Simulation summary

GFN1-xTB (tight binding) predicts that SiC (Cmmm, #65) (at 6 GPa) has a lowest optical-branch frequency at the BZ center (negative for an imaginary mode) of 229.5 cm-1.
PET-OMat-S (machine-learned potential) gives K4CdP2 (R-3m) a ΔHf of -0.4 eV per atom.
MACE-MPA-0 (machine-learned potential) gives Ni₃La₂Ge (P6̄m2, #187) (-0.5% biaxial strain in the (0001) plane) (remark: without LO-TO splitting) a highest Γ-point phonon frequency of 220 cm-1.
DFT (PBEsol) predicts that ZnO (remark: without LO-TO splitting) has a highest Γ-point phonon frequency of 530 cm-1. When it is measured, the highest zone-centre phonon is 552 cm⁻¹ (the silent B1 mode, at 10 K, by inelastic neutron scattering, on a single crystal).
DFT (PBEsol) predicts that AlGaInP₃ (Imm2, #44) has a ΔHf of -0.4 eV per atom.
hybrid DFT (HSE06) gives Sc3SiTe2 (Immm) (remark: without LO-TO splitting) a highest Γ-point phonon frequency of 346 cm-1.
DFT (PBEsol) predicts that ZnHf₅ (P6̄2m, #189) has a density of states within about 0.2 eV of the Fermi energy of 0.782 states/eV per atom, a modulus of rigidity (Hill average) of 55.95 GPa, an E_VRH of 143.5 GPa, a C11 of 183.3 GPa, a C12 of 62.77 GPa and a C13 of 76.00 GPa.
DFT (PBEsol) predicts that HgZn4SSe4 (R3m) (remark: without LO-TO splitting) has a highest Γ-point phonon frequency of 313 cm-1.
SevenNet-l3i5 (machine-learned potential) predicts that In₃Hg₂Li₃Te₈ (P4̄, #81) (remark: without LO-TO splitting) has a highest Γ-point phonon frequency of 319 cm-1.
DFT (r2SCAN) predicts that MoY₆O₁₂ (R3̄, #148) (+3% shear strain between [11-20] and [1-100]) has an average distance from each atom to its closest neighbor of 2.092 angstrom, a distance from oxygen to the closest atom in its first coordination shell of 1.924 angstrom and a d_max from O to its first coordination shell of 2.290 angstrom.
hybrid DFT (HSE06) predicts that PtS (P4₂/m, #84) has a computed lowest direct bandgap of 1.380 eV. In experiments on PtS (tetragonal, B17, P42/mmc), the band gap is 0.64 eV (polycrystal, thermal gap, p-type).
DFT (r2SCAN) predicts that β-Sn (I41/amd) (+0.8% biaxial strain in the (100) plane) has a unit-cell parameter c of 3.231 angstrom, a mass per unit volume of 7.094 g/cc, an average distance from each atom to its closest neighbor of 3.043 angstrom, a distance from tin to the closest atom in its first coordination shell of 3.043 angstrom, a d_max from Sn to its first coordination shell of 3.231 angstrom and a strain along the (100) plane normal of -0.816 %. Measurements on unstrained Sn (white, tetragonal, I41/amd) find a = 5.82, c = 3.17 Å and a density of 7.31 g/cm³ (298 K).
MS0 predicts that InAgS₂ (Pmn2₁, #31) has a density of states within about 0.4 eV of the Fermi energy of 0.063 states/eV per atom.
hybrid DFT (HSE06) gives Zn₂CdO₃ (Imm2, #44) a computed lowest direct bandgap of 1.703 eV.
MACE-MPA-0 (machine-learned potential) gives SnSi₄O₉ (C2, #5) a ΔHf of -2.6 eV per atom.
PET-MAD-S 1.6 (machine-learned potential) gives AlCuCa (P4/nmm, #129) a modulus of rigidity (Hill average) of 28.96 GPa, an E_VRH of 71.87 GPa, a C11 of 101.1 GPa, a C12 of 17.77 GPa, a C13 of 35.00 GPa and a C33 of 51.24 GPa.
DFT (r2SCAN) predicts that AgCdScY (F4̄3m, #216) has a ΔHf of -0.3 eV per atom.
DFT (LDA) predicts that CaBaTi2O6 (Amm2) has a reciprocal of the direction-averaged inverse hole effective mass of 1.235 mₑ, a modulus of rigidity (Hill average) of 70.10 GPa, an E_VRH of 177.9 GPa, a ν_VRH of 0.269 and a polycrystalline longitudinal sound velocity of 6.575 km s⁻¹.
hybrid DFT (HSE06) predicts that AlInLi₂SeS₃ (P1, #1) (+1.6% biaxial strain in the (001) plane, other dimensions held) has a lowest optical-branch frequency at the BZ center (negative for an imaginary mode) of 92.23 cm-1.
PET-OMAD-S (machine-learned potential) gives Li2TlAlSe4 (I-4) (-3% biaxial strain in the (001) plane) a V/N of 24 Å^3/atom.
hybrid DFT (HSE06) predicts that SnCoMg₂ (P6₃/mmc, #194) (-1% uniaxial strain along [11-20]) has a lowest optical-branch frequency at the BZ center (negative for an imaginary mode) of 85.08 cm-1.
CHGNet 0.3.0 (machine-learned potential) predicts that SiO₂ (C2, #5) (-1.5% uniaxial strain along [100]) has a V/N of 17 Å^3/atom. Experiment gives unstrained SiO2 (P3221) a volume of 12.54 Å³/atom (diffraction).
MACE-MPA-0 (machine-learned potential) predicts that Zr2RuSi2 (Immm) (remark: without LO-TO splitting) has a highest Γ-point phonon frequency of 405 cm-1.
DFT (PBEsol) predicts that ScInAl2N4 (P-4m2) has a Debye temperature from elastic constants of 558.9 K.
rVV10 predicts that SnSTe (P6₃mc, #186) (+1% uniaxial strain along [1-100]) has a lowest optical-branch frequency at the BZ center (negative for an imaginary mode) of 24.62 cm-1.
DFT (PBEsol) predicts that Ag₄Au₃ (Immm, #71) (+3.6% uniaxial strain along [010]) has a computed VBM–CBM gap of 0.0 eV.
BEEF-vdW predicts that Ba2RuRhPb2 (P-4m2) has a ΔHf of -0.2 eV per atom.
PET-OMat-S (machine-learned potential) predicts that PdFe₂ (Fd3̄m, #227) (remark: without LO-TO splitting) has a highest Γ-point phonon frequency of 351 cm-1.
DFT (PBEsol) predicts that AlGaN₂ (R3m, #160) (+2% biaxial strain in the (10-10) plane, other dimensions held) has a computed VBM–CBM gap of 2.2 eV.
DFT (PBEsol) gives AlCu₂ (I4/mmm, #139) a lowest optical-branch frequency at the BZ center (negative for an imaginary mode) of 195.3 cm-1.
DFT (PBEsol) gives In5P2As2Sb (Cm) (-0.8% uniaxial strain along [100]) a V/N of 28 Å^3/atom.
r2SCAN+SOC gives Pb₄SSeTe₂ (R3m, #160) a computed lowest direct bandgap of 1.060 eV.